Simulation summary

compound; symmetry; system; theory; remark; result; experiment
NiZn2Al6; #157; Ni_Al^0 center (4-fold site), 27-atom simulation cell, with respect to the elemental phases; DFT (PBEsol); -; energy of formation -0.2 eV; -
Sr2Pd4AuGa3; #115; V_Pd^0 center (site 1 of 3), 30-atom simulation cell; HSE06 hybrid DFT; -; near-Fermi-level density of states (DOS, window half-width ≈ 0.4 eV) 0.377 states/eV per atom; -
NbCo2Ga; Fm-3m; -; DFT (PBEsol); -; "near-Fermi-level density of states (DOS, window half-width ≈ 0.2 eV) 0.340 states/eV per atom; average electron speed at the Fermi level 3.110 10⁵ m/s; DOS spin polarization near EF 50.27 %; maximum spin magnetic moment on a single atom 1.014 μB"; -
ZnMoF6; C2/m; sheet, 2 layers; rVV10; -; calculated bandgap energy 0.2 eV; -
Mg2Rh3In; #123; -; DFT-LDA; -; near-Fermi-level density of states (DOS, window half-width ≈ 0.4 eV) 0.518 states/eV per atom; -
InAlBP3; Pmn21; (100) surface, 11.1 Å film; r2SCAN meta-GGA; -; electron affinity (EA) 4.2 eV; -
Fe5GaGe2; #139; Ge_Ga^0 center, 32-atom simulation cell; GAM; -; "near-Fermi-level density of states (DOS, window half-width ≈ 0.4 eV) 0.943 states/eV per atom; DOS spin polarization near EF -55.96 %; cell spin magnetic moment 41.77 μB; maximum spin magnetic moment on a single atom 2.744 μB"; -
Zr3Ag3S8; #166; Hf_Zr center, 1/6 substitution; PET-OMAD-S (machine-learned potential); -; energy of substitution 0.0 eV; -
CaO3; #41; -; HSE06 hybrid DFT; -; formation energy -1.4 eV/atom; -
RbCuC2; #131; -; r2SCAN meta-GGA; -; "a-axis lattice constant 4.893 angstrom; cell parameter along the c axis 8.332 angstrom"; a = 4.926, c = 8.285 Å (diffraction)
TaMo(001); #47; 11.4 Å thin film; BEEF-vdW; -; near-Fermi-level density of states (DOS, window half-width ≈ 0.2 eV) 0.783 states/eV per atom; -
In2SiO5; #2; Ga_In center (site 4 of 4), 1/8 substitution; r2SCAN meta-GGA; -; energy of substitution -0.4 eV; -
silicon phosphide; -; Ge_Si center in a sheet, 1/32 substitution; r2SCAN meta-GGA; -; electron affinity (EA) 4.5 eV; -
Bi2Sb2S3Te3; Pm; sheet, 1 layer; DFT-LDA; -; calculated minimum vertical band gap 1.023 eV; -
Ba2Pt6SiAs; R-3m; (11-20) surface, 10.0 Å film; r2SCAN meta-GGA; -; workfunction 4.3 eV; -
La7Bi3N2(100); #65; 7.7 Å thin film; r2SCAN+D4+SOC; -; near-Fermi-level density of states (DOS, window half-width ≈ 0.2 eV) 0.897 states/eV per atom; -
CaMgYZn; P4mm; (110) surface, 5.0 Å film; DFT-LDA; -; workfunction 3.2 eV; -
Mo2Se3Te; P2/m; sheet, 2 layers; rev-vdW-DF2; -; electron affinity (EA) 3.9 eV; -
SrScPd2Al; I-4m2; neutral O interstitial, 25-atom cell, from the pure elements; r2SCAN meta-GGA; -; energy of formation -4.0 eV; -
Ca4In3; #148; -; DFT (PBEsol); -; volume 29 Å3/atom; -
Mg8PSe7; #71; short dopant–dopant distance; CHGNet 0.3.0 (machine-learned potential); -; defect–defect interaction energy (negative if attractive) -0.884 eV; -
MgHfNi2Bi2; #43; Hf_i^0 center, 24-atom simulation cell, with respect to the elemental phases; TM; doubtful: it includes the strain energy of another functional's geometry; energy of formation 2.3 eV; -
CsMnF4; #85; -; TM; -; maximum spin magnetic moment on a single atom 3.692 μB; ordered moment = 4 μB (for Mn, 2.2 K, neutron powder diffraction)
ScTiIr(10-10); #189; 3.8 Å thin film; r2SCAN+SOC; -; workfunction 3.0 eV; -
Sc5PS4; #71; S_i^0 center, 30-atom simulation cell; r2SCAN meta-GGA; -; near-Fermi-level density of states (DOS, window half-width ≈ 0.4 eV) 0.428 states/eV per atom; -
PtCo2NiIrAl5; #8; -; r2SCAN meta-GGA; -; net spin moment 0.3 μB per atom; -
lutetium(III) telluride(11-20); #148; 14.6 Å thin film; HISS; -; calculated bandgap energy 2.0 eV; -
Nb3C2; C2/m; -; r2SCAN meta-GGA; -; near-Fermi-level density of states (DOS, window half-width ≈ 0.4 eV) 0.382 states/eV per atom; -
V8Ru; I4/mmm; (110) surface, 18.8 Å film; MS-PBEl; doubtful: it includes the strain energy of another functional's geometry; surface energy 2.9 J m⁻²; -
Co; -; (0001) film, about 10 Å thick, with Rh for the outermost Co; HISS; -; calculated bandgap energy 0.0 eV; -
TiNb; I4/mmm; -; DFT (PBEsol); -; near-Fermi-level density of states (DOS, window half-width ≈ 0.4 eV) 1.641 states/eV per atom; -
MgLaNO; #29; Ga_Mg center, 1/8 substitution; AM05; doubtful: it includes the strain energy of another functional's geometry; energy of substitution 1.9 eV; -